A (11-20)-oriented surface of ZrWN2 in #187 (7.3 Å film) was studied in GGA-PBEsol (remark: doubtful: it includes the strain energy of another functional's geometry), where its surface energy per unit area equals 1.23 J/m^2. Within GLLB-SC, a 2D sheet of In2SeS in #156 (2 layers) is found to have a hole conductivity effective mass (directional harmonic mean) of 3.341 m_0. A 2D sheet of In2Ga4SeS5 in #8 (1 layer) was studied in PBE+D3 (remark: doubtful), where its valence band maximum below the vacuum level equals 6.05 eV. Sr2ScTaO6 in Fm-3m was studied in GGA-PBEsol, where its ν_VRH equals 0.251, its longitudinal sound speed in the polycrystalline material equals 6.909 km s⁻¹, its shear sound speed (polycrystalline) equals 3.983 km s⁻¹ and its Debye temperature from elastic wave velocities equals 557.4 K. VCo2Sn in Fm-3m was studied in r2SCAN+rVV10, where its density of states within about 0.4 eV of the Fermi energy equals 0.634 states/eV per atom, its spin polarisation near the Fermi level equals 98.45 % and its maximum local spin moment equals 1.165 μB. The (100) surface of D022-TiGa3 in I4/mmm (5.7 Å film) was studied in SCAN (remark: doubtful: it includes the strain energy of another functional's geometry), where its surface energy per unit area equals 1.71 J/m^2. Within vdW-DF-cx, a (100)-oriented surface of MgPbO2 in #129 (9.6 Å film) is found to have a valence band maximum below the vacuum level of 5.06 eV. Within HSE, WMoSe4 in #12 is found to have a computed largest gap near E_F of 1.274 eV and a computed energy of the lowest unoccupied state relative to the highest occupied state of 1.274 eV. Experiment gives Mo0.5W0.5Se2 (monolayer, P63/mmc) an optical gap of 1.63 eV (monolayer, 12 K, photoluminescence). Within PBE+D3(BJ), TaNbSe2Te2 in #8 is found to have an average layer-to-layer distance of 6.572 Å. Within PET-MAD-S 1.6 (machine-learned potential), W3Ge2Si4 in #12 (remark: without LO-TO splitting) is found to have a highest Γ-point phonon frequency of 410 cm-1. Within PET-MAD-S 1.6 (machine-learned potential), In3Ga3B2N8 in Cm is found to have a ΔH_f of -0.28 eV per atom. ZrNiAl-type YPdAl was studied in DFT-LDA (remark: doubtful: it relaxed to a cell whose proportions differ from the given one's by over 8%), where its cell volume per atom equals 18.8 A^3/atom. Hf2TiSnO8 in P2 was studied in MACE-MPA-0 (machine-learned potential), where its cell volume per atom equals 13.6 A^3/atom. The (100) surface of Ga3As2Sb in C2 (6.2 Å film) was studied in HSE06@PBE, where its E_vac − E_CBM equals 4.58 eV. graphite (C) in P63/mmc was studied in DFT-LDA, where its cell volume per atom equals 8.6 A^3/atom. As measured, C (P63/mmc) has a volume of 8.82 Å³/atom (diffraction). The (001) surface of GaAlS3 in C2/m (6.9 Å film) was studied in HSE06@PBE, where its computed smallest valence-to-conduction band gap at the same k-point equals 3.107 eV. A (100)-oriented surface of SrCdSi3 in #107 (4.6 Å film) was studied in revPBE+D3(BJ) (remark: doubtful: it includes the strain energy of another functional's geometry), where its surface energy per unit area equals 0.91 J/m^2. BaGaAu4 in #191 was studied in PET-OMAD-S (machine-learned potential), where its cell volume per atom equals 22.6 A^3/atom. Within GGA-PBEsol, a (0001)-oriented surface of beta-Si3N4 (7.3 Å film) is found to have a valence band maximum below the vacuum level of 5.83 eV. The neutral Sc_{Y} defect (site 3 of 3) in Y3Sc2GaN6 in #156 (36-atom cell, from the pure elements) was studied in GGA-PBEsol, where its formation enthalpy equals -0.41 eV. CdBeSeTe in P3m1 was studied in r2SCAN+rVV10, where its computed smallest valence-to-conduction band gap at the same k-point equals 1.722 eV. The In_{Si} defect (site 1 of 2) in SnGe3Si2N8 in #6 (1 in 4) was studied in rSCAN (remark: doubtful: it includes the strain energy of another functional's geometry), where its substitution energy equals 4.41 eV. Within GGA-PBEsol, a (010)-oriented surface of MnFeCo2 in #44 (6.0 Å film) is found to have a total magnetic moment per atom of 2.35 μ_B/atom. Within GGA-PBEsol, GaAl2AsSb2 in #44 is found to have a cell volume per atom of 26.9 A^3/atom.